rock salt LiCl (#225) | r2SCAN+rVV10 | Poisson's ratio (Hill average) 0.216 | longitudinal speed of sound in a polycrystal 5.798 km/s | transverse speed of sound in a polycrystal 3.490 km/s | elastic Debye temperature 452.7 K; vs experiment: Poisson's ratio = 0.248 (rock salt, 295 K, Hill average of measured single-crystal constants, ultrasonic pulse), longitudinal speed of sound = 5.273 km/s (rock salt, 295 K, Hill average of measured single-crystal constants, ultrasonic pulse), transverse speed of sound = 3.058 km/s (298 K), Debye temperature = 422 K